Computed values

- BaNdV₂O₆ [P4/mmm]: PBE density 6.62 g/cm3, ΔE vs. competing phases 41 meV per atom, Fermi-level density of states 0.33 per eV per atom
- LiNiVO4 [Imma]: PBE+U net spin moment 0.00 μB/atom
- RbInBr₄ [I4₁/a]: HSE06 calculated smallest direct gap 4.02 eV
- La₃Pt₂Ge₅ [Cmcm]: r2SCAN atomic volume 22.5 Å³ per atom
- CuVO₃ [C2/m], non-spin-polarized: r2SCAN formation enthalpy -1.87 eV per atom
- ScRhSi₂ [Pnma]: r2SCAN density 5.61 g/cm3, crystal binding energy relative to isolated atoms 5.65 eV per atom, Fermi-level density of states 0.167 per eV per atom [experimental value: density = 5.62 g/cm³ (ordered YZn3 type, from lattice constants, X-ray diffraction)]
- CsCo₂F₇ [P4/mmm]: r2SCAN+U fit to orders, Monte Carlo Néel point from a spin-model fit to magnetic orders 392 K
- Pb₂FeOsO₆ [R3]: r2SCAN+rVV10 density 10.18 g/cm3, crystal binding energy relative to isolated atoms 5.05 eV per atom
- KCuWS₄ [I4̄]: HSEsol calculated smallest direct gap 2.90 eV, calculated band-gap energy (incl. SOC) 2.26 eV, density 4.01 g/cm3, ΔE vs. competing phases 38 meV per atom
- AgCdUCl₆ [P1̄]: r2SCAN+rVV10 density 5.45 g/cm3, ΔE vs. competing phases 95 meV per atom, crystal binding energy relative to isolated atoms 3.65 eV per atom
- MnVO₃ [Cc]: r2SCAN+U atomic volume 10.4 Å³ per atom
- CoB₂O₄ [C2/c]: r2SCAN+U atomic volume 7.9 Å³ per atom
- VSbO4 [I41md]: r2SCAN+rVV10 density 6.00 g/cm3, crystal binding energy relative to isolated atoms 5.33 eV per atom [experimental value: VSbO4 (P42/mnm): density = 5980 kg/m³]
- MgMn₃Co₂Ni₂ [Pn3̄m]: r2SCAN formation enthalpy -0.15 eV per atom
- Lu₄Co₃ [I4̄3d]: r2SCAN atomic volume 19.0 Å³ per atom
- Sc₃CoC₄H [Immm]: PBE formation enthalpy -0.45 eV per atom
- sulvanite-type Cu₃TaSe₄: HSE06 calculated energy band gap 2.45 eV [experimental value: band gap = 2.43 eV (powder, optical absorption)]
- LaMnI [P3̄m1], double counting: following, kelvin: 600: PBEsol+DMFT at 600 K, paramagnetic band gap of the paramagnetic state from DMFT 0.0 eV, largest long-lived local moment along one axis in paramagnetic DMFT 4.2 Bohr magnetons, maximum root-mean-square z component of the instantaneous local moment in DMFT 4.31 Bohr magnetons
- Ba₃(O₂)F₄ [C2/m]: r2SCAN+rVV10 formation enthalpy -3.52 eV per atom
- TlAgS [Pnma]: PBE calculated energy band gap 0.18 eV
- SrLaON [P21/c]: PBE density 5.80 g/cm3, ΔE vs. competing phases 35 meV per atom, crystal binding energy relative to isolated atoms 5.53 eV per atom
- CaHf₂O₅ [Imm2]: r2SCANh atomic volume 12.5 Å³ per atom
- KCrOF2 [P4/mmm]: PBE atomic volume 13.2 Å³ per atom
- rock salt ThN [Fm3̄m]: PBEsol electron-phonon-coupling-weighted log-average phonon energy 23.7 meV, London magnetic penetration depth of the defect-free crystal 36 nm, clean-limit coherence length 612 nm, superconducting gap variation over the Fermi surface 43 %, λ⟨ω²⟩ 430 meV²